First-principles data

GGA-PBE predicts that GeSi5 (space group C2/m) has a bulk modulus of 84 GPa.

optB88-vdW gives the (110) surface plane of fcc palladium (thickness t = 6.8 Å) a work function of 5.02 eV. When it is measured, the work function is 5.07 eV ((110) face, from a review of measurements).

GGA-PBEsol gives AlIn5P2As3Sb (space group P1, no. 1) (remark: doubtful: it includes the strain energy of another functional's geometry) an energy of mixing from Al6P2As3Sb and In6P2As3Sb in the Cm structure of -3.356 meV/atom.

GW (G₀W₀@PBE) predicts that zincblende gallium phosphide (space group F-43m, no. 216) has a calculated band gap of 1.99 eV. In the lab, it shows a band gap of 2.25 eV (zincblende, indirect).

GGA-PBE predicts that the (11-20) surface of CrN (space group P-6m2) (9.4 Å film) has a surface energy of 2.55 J/m2.

LDA (VWN) gives AlCu (space group R-3m, no. 166) a density of states within about 0.4 eV of the Fermi level of 0.338 states/eV per atom.

GGA-PBEsol predicts that the (010) surface plane of Au2O3 (gold(III) oxide) (space group Fdd2, no. 43) (thickness t = 12.8 Å) has a surface energy of 1.28 J/m2.

rev-vdW-DF2 gives the (100) surface plane of In2GaAs3 (space group I-4m2, no. 119) (thickness t = 4.2 Å) an ionization energy of 5.14 eV.

r²SCAN predicts that the (10-10) surface plane of TaN (tantalum nitride) (space group P-62m, no. 189) (thickness t = 15.1 Å) (remark: doubtful: it includes the strain energy of another functional's geometry) has a surface energy of 3.53 J/m2.

LDA gives the (100) surface of alpha-ZrSi (space group Pnma) (3.5 Å film) a work function of 3.35 eV.

PW91 predicts that Au2Cu3 (space group C2/m) (remark: doubtful: it includes the strain energy of another functional's geometry) has a formation energy of 0.01 eV/atom.

GGA-PBEsol gives MgCd3SSe3 (space group R3m) an elastic Debye temperature of 200.7 K.

vdW-DF2 predicts that the (010) surface plane of NiSi (nickel monosilicide) (space group Pmmn, no. 59) (thickness t = 11.4 Å) has a work function of 4.86 eV. In experiments on NiSi (Pnma), the work function is 4.84 eV (approximate value).

rSCAN predicts that the (10-11) surface plane of t-tellurium (thickness t = 9.5 Å) has an ionization energy of 4.69 eV. Experimentally, Te (P3121) has an ionisation energy of 4.9 eV (sum of gap and electron affinity).

GGA-PBE predicts that NbW3 (space group Fm-3m, no. 225) has a bulk modulus of 271 GPa.

HSE06@PBE gives neutral V_{S} (site 1 of 5) in Mg2Zn3S5 (space group Cm, no. 8) (simulation box of 30 atoms) a calculated widest gap near the Fermi level of 2.508 eV and a calculated gap between filled and empty levels of 2.508 eV.

SevenNet-l3i5 (machine-learned potential) predicts that Sb_{Cd} (site 3 of 3) in CdZnTe2 (space group P3m1, no. 156) (site fraction 1/12) has a substitution energy of 1.41 eV.

SevenNet-0 (machine-learned potential) predicts that neutral V_{O} (next to 1 Nb and 1 Ti) in Sr2NbTiO6 (space group P4/mmm, no. 123) (30-atom cell, μi = μi(pure element)) has a formation energy of 5.55 eV.

rev-vdW-DF2 predicts that 2H-niobium disulfide has a density of states within about 0.2 eV of the Fermi level of 0.877 states/eV per atom.

MACE-MPA-0 (machine-learned potential) predicts that neutral V_{Sc} in ScYO3 (space group C2/m, no. 12) (30-atom cell, μi = μi(pure element)) has a formation energy of 10.35 eV.

GGA-PBE predicts that In2Al2P2SbAs (space group Pm, no. 6) has a volume of 26.9 Å³/atom.

revPBE+D3(BJ) predicts that a sheet of CdCl2 (space group R-3m) (4 layers) has an ionization energy of 7.88 eV.

GGA-PBEsol gives O substituting for N (next to 3 Ti and 3 W) in Ti2TaWN4 (space group P3m1) (1 in 16) a density of states within about 0.4 eV of the Fermi level of 0.386 states/eV per atom.

MACE-MPA-0 (machine-learned potential) predicts that the (110) surface plane of InLiO (space group P4/mmm, no. 123) (thickness t = 10.7 Å) has a surface energy of 0.57 J/m2.

GGA-PBE gives the (11-20) surface plane of CdZn2O3 (space group P3m1, no. 156) (thickness t = 5.1 Å) an ionization energy of 5.75 eV.

LDA gives Ga3Al3P2N4 (space group Cm, no. 8) a calculated widest gap near the Fermi level of 2.282 eV and a calculated gap between filled and empty levels of 2.282 eV.

GGA-PBEsol predicts that F_{O} (next to 1 Hf and 2 Ti) in HfTiO4 (hafnium titanate) (space group C2, no. 5) (5% F substitution) has a lattice constant a of 5.531 Å, a lattice constant b of 5.533 Å, a lattice constant c of 5.707 Å, a mean distance from the doped site to its 3 nearest neighbours of 2.198 Å and a change in volume per atom of 0.362 %.

r²SCAN gives the (11-20) surface plane of Cd2HgSeTe2 (space group P3m1, no. 156) (thickness t = 9.0 Å) an electron affinity of 4.20 eV.

PET-MAD-S 1.6 (machine-learned potential) gives hexagonal GaTe (space group P63/mmc) (remark: doubtful: it includes the strain energy of another functional's geometry) a formation energy of -0.45 eV/atom. Experimentally, GaTe (C2/m) has a formation enthalpy of -78 kJ/mol, or -0.40421 eV/atom (298 K, calorimetry).

GGA-PBE predicts that Ga2Sc3AlB2N8 (space group C2, no. 5) has a calculated band gap of 2.44 eV.

HSE gives HfZrTi2O8 (space group P2) a calculated band gap of 4.39 eV.

GGA-PBE predicts that a (110) film of Y2Si2O7 (yttrium disilicate) (thickness ≈ 11 Å) has an electron affinity of 2.10 eV.